Mg2YCu2Ge2 in R-3m was studied in r2SCAN, where its cell parameter a equals 4.217 Å and its c equals 24.31 Å.

Vanadium incorporated on the Sn sublattice in a sheet of PtSnHfSe6 (1 out of 4) was studied in r2SCAN, where its cell parameter a equals 6.432 Å, its z_max − z_min of the atomic positions equals 3.077 Å, its mean distance between the dopant and its 6 nearest neighbours equals 2.538 Å and its relative change in area per atom equals -2.036 %.

Within r2SCAN, Ni incorporated on the Fe sublattice in FeMoV2 in P4/mmm (1 out of 8) (remark: doubtful: the cells may be in different spin or electronic states, so their differences needn't come from the stated change) is found to have a cell parameter a of 4.208 Å, a c of 3.038 Å, a mean distance between the dopant and its 8 nearest neighbours of 2.599 Å and a volumetric strain based on volume per atom of 4.058 %.

Ba incorporated on the La sublattice in Pd4La3 in R-3 (1 out of 12) was studied in r2SCAN, where its cell parameter a equals 14.10 Å, its c equals 5.824 Å, its mean distance between the dopant and its 10 nearest neighbours equals 3.324 Å and its volumetric strain based on volume per atom equals 1.199 %.

Within r2SCAN, Pd incorporated on the Au sublattice (site 2 of 2) in InAu4Ca5 in P4/mmm (1 out of 16) is found to have a cell parameter a of 3.606 Å, a c of 18.70 Å, a mean distance between the dopant and its 8 nearest neighbours of 3.098 Å and a volumetric strain based on volume per atom of -0.424 %.

Cd2YbSb2 in P-3m1 was studied in r2SCAN, where its cell parameter a equals 4.665 Å and its c equals 7.544 Å. In the lab, it shows a = 4.651 Å (single crystal, single-crystal X-ray diffraction).

W incorporated on the Cr sublattice (site 1 of 2) in Cr2BiAgO8 in I-4 (1 out of 8) was studied in r2SCAN, where its cell parameter a equals 5.103 Å, its c equals 11.62 Å, its mean distance between the dopant and its 4 nearest neighbours equals 1.785 Å and its volumetric strain based on volume per atom equals 1.321 %.

Within PBEsol, Cu4Ni5 in I4/mmm is found to have a cell parameter a of 7.452 Å, a c of 3.479 Å, a mass density of 9.413 g/cm3, an avg. NN distance rNN of 2.462 Å and an average bond length from Cu to its 12 closest atoms of 2.483 Å.

P incorporated on the S sublattice in Hg3MgS4 in P-43m (1 out of 32) was studied in r2SCAN, where its cell parameter a equals 5.859 Å, its mean distance between the dopant and its 4 nearest neighbours equals 2.455 Å and its volumetric strain based on volume per atom equals 0.027 %.

Al3NiRh2TiHf2 in Amm2 was studied in r2SCAN, where its cell parameter a equals 3.179 Å, its lattice parameter b equals 12.40 Å and its c equals 7.203 Å.

Within r2SCAN, Ga incorporated on the In sublattice (4-fold site) in InBr2 in Pnna (1 out of 16) is found to have a cell parameter a of 7.959 Å, a lattice parameter b of 10.39 Å, a c of 10.51 Å, a mean distance between the dopant and its 4 nearest neighbours of 2.348 Å and a volumetric strain based on volume per atom of -0.603 %.

Ag substituting for Bi in Bi2Ge3O9 in P63/m (1 in 4) was studied in HSE06, where its cell parameter a equals 6.992 Å, its c equals 10.14 Å, its mean distance between the dopant and its 3 nearest neighbours equals 2.071 Å and its volumetric strain based on volume per atom equals -0.482 %.

Zn incorporated on the Cu sublattice in Cu3YSe3 in R-3 (1 out of 12) was studied in r2SCAN, where its cell parameter a equals 6.952 Å, its c equals 19.98 Å, its mean distance between the dopant and its 7 nearest neighbours equals 2.677 Å and its volumetric strain based on volume per atom equals 1.129 %.

Within r2SCAN, Pb substituting for Sc (site 2 of 4) in Sr3Sc4O9 in R3 (1 in 8) is found to have a cell parameter a of 5.730 Å, a c of 23.83 Å, a mean distance between the dopant and its 6 nearest neighbours of 2.367 Å and a volumetric strain based on volume per atom of 3.088 %.

Bi2Mg4N in I4/mmm was studied in r2SCAN, where its cell parameter a equals 4.350 Å, its c equals 14.97 Å, its mass density equals 6.202 g/cm3, its avg. NN distance rNN equals 2.397 Å and its closest atom–atom distance equals 2.129 Å.

RhCu5 in R32 was studied in r2SCAN, where its cell parameter a equals 4.434 Å, its c equals 12.65 Å, its mass density equals 9.731 g/cm3, its avg. NN distance rNN equals 2.552 Å and its closest atom–atom distance equals 2.544 Å.